Task: estimate the r2SCAN+rVV10 result for N16 Se3 Si8 W4 (P-1).
Answer: magnetic moment 0.00 μ_B/atom

Q: What does r2SCAN+rVV10 give for Cr1 La2 N4 (P21/m)?
A: The ρ is 6.03 g/cc, the formation energy ΔE_cp relative to the most competing phases is 73 meV atom⁻¹ and the cohesion energy is 5.83 eV per atom.

Task: estimate the DFT-r2SCAN result for cubanite (CuFe2S3) (Pnma).
Answer: mean atomic volume 18.4 Å³ per atom
In experiments on CuFe2S3 (Pnma), the volume is 18.58 Å³/atom (diffraction).

Q: What does DFT-r2SCAN give for Ag1 F6 N2 Sb1 (P-1)?
A: The calculated direct gap E_g^dir is 3.81 eV.

Q: What does DFT-HSE06 give for grumiplucite (Bi2HgS4)?
A: The calculated energy gap is 1.70 eV.
In the lab, Bi2HgS4 (C2/m) shows a band gap of 1.41 eV (powder, diffuse reflectance).

Task: estimate the a fit to the RPA's screening (on r2SCAN's bands) result for Ca1 I4 Ra1 (P2/c).
Answer: range-separation parameter 1.15 Å⁻¹

Task: estimate the r2SCANh result for O6 Sb1 Sr2 Y1 (P21/c).
Answer: calculated energy gap 5.77 eV

Task: estimate the r2SCAN+U result for F9 K3 Mn1 Zn2 (P4/mmm).
Answer: mean atomic volume 13.8 Å³ per atom

Task: estimate the r2SCANh result for Cu1 Li1 O1 (I4/mmm).
Answer: mean atomic volume 11.2 Å³ per atom
Experiment gives it a volume of 11.50 Å³/atom (diffraction).

Q: What does DFT-PBE give for DyTiGe (P4/nmm) (remark: 4f moments left out)?
A: The magnetic moment is 0.07 μ_B/atom.

Q: What does DFT-r2SCAN give for Ag1 As2 Li1 Mn2 (P4222)?
A: The ρ is 5.58 g/cc, the formation energy ΔE_cp relative to the most competing phases is 43 meV atom⁻¹ and the cohesion energy is 3.21 eV per atom.

Task: estimate the DFT-PBE result for Cu1 Fe1 S4 (P21/c).
Answer: calculated energy gap 0.00 eV

Task: estimate the DFT-r2SCAN result for NaCrHfTe4 (Cm).
Answer: mean atomic volume 31.4 Å³ per atom

Task: estimate the DFT-r2SCAN result for Pr2MgO4 (Pbam).
Answer: ΔE_f -3.26 eV per atom

Task: estimate the DFT-PBE result for Na2LiVO4 (Pc).
Answer: mean atomic volume 13.6 Å³ per atom

Q: What does DFT-r2SCAN give for Sr3MnN3H (P63/m)?
A: The mean atomic volume is 16.4 Å³ per atom.